Crystal & Symmetry & Case & Method & Remark & Highest optical phonon frequency at Γ [cm-1] & measured \\
\hline
Ba2ZnSn & Fm-3m & - & PBEsol+D3(BJ) & without LO-TO splitting & 117 & - \\
Mg2H2O3 & P-3m1 & -1% uniaxial strain along [11-20] & rVV10 & without LO-TO splitting & 3739 & - \\
Ba2ZrPdO6 & Fm-3m & - & BEEF-vdW & without LO-TO splitting & 703 & - \\
Nb4N2PAs & P-6m2 & - & MACE-MPA-0 (machine-learned potential) & without LO-TO splitting & 432 & - \\
BaMgAu2Zn & I-4m2 & - & HSE06 & without LO-TO splitting & 222 & - \\
rock salt CdO & - & +1.6% biaxial strain in the (001) plane & HISS & without LO-TO splitting & 309 & unstrained CdO (rocksalt, Fm-3m): highest zone-centre phonon 262 cm⁻¹ (infrared measurements) \\
MnRhPtAl & F-43m & on the lattice of MnCoPtAl & PBEsol & without LO-TO splitting & 327 & - \\
Lu2BiSbO6 & R3 & -0.5% biaxial strain in the (0001) plane & r2SCAN & without LO-TO splitting & 700 & - \\
SnCl3Br & Pmn21 & - & HSE06+D3(BJ) & without LO-TO splitting & 394 & - \\
BaLaCu2Zn2 & P-3m1 & - & PET-OMAD-S (machine-learned potential) & doubtful: it relaxed to a cell whose proportions differ from the given one's by over 8%; without LO-TO splitting & 149 & - \\
RbLiGeF6 & P312 & - & PBEsol & without LO-TO splitting & 585 & - \\
CdSiGeO5 & C2/c & - & HISS & without LO-TO splitting & 967 & - \\
RbNa2TaSe4 & I-42m & at 4 GPa & r2SCAN & without LO-TO splitting & 287 & - \\
GeSb2Se4 & R-3m & -1.5% uniaxial strain along [0001] & LDA & without LO-TO splitting & 209 & - \\
Mg3MoP4 & Pmn21 & +1% uniaxial strain along [100] & PBEsol & without LO-TO splitting & 423 & - \\
Ta2AlC MAX phase & P63/mmc & - & r2SCAN & without LO-TO splitting & 667 & - \\
RbTlI2 & R3m & - & r2SCAN & without LO-TO splitting & 80 & - \\
AgInSn2 & P4/mmm & - & HSEsol & without LO-TO splitting & 111 & - \\
Sn3TaC & Pm-3m & - & SevenNet-l3i5 (machine-learned potential) & without LO-TO splitting & 438 & - \\
W2GaC & R3m & -1.2% biaxial strain in the (0001) plane & HSE06 & without LO-TO splitting & 717 & - \\
Ag2SiO3 & P21/c & - & r2SCAN & without LO-TO splitting & 1016 & - \\
KAlTe2 & I4/mcm & - & r2SCAN & without LO-TO splitting & 344 & - \\
Ba2IrZnN & P4/mmm & - & PBEsol & without LO-TO splitting & 823 & - \\
Be3Zn2S5 & R3m & - & PBEsol & without LO-TO splitting & 631 & - \\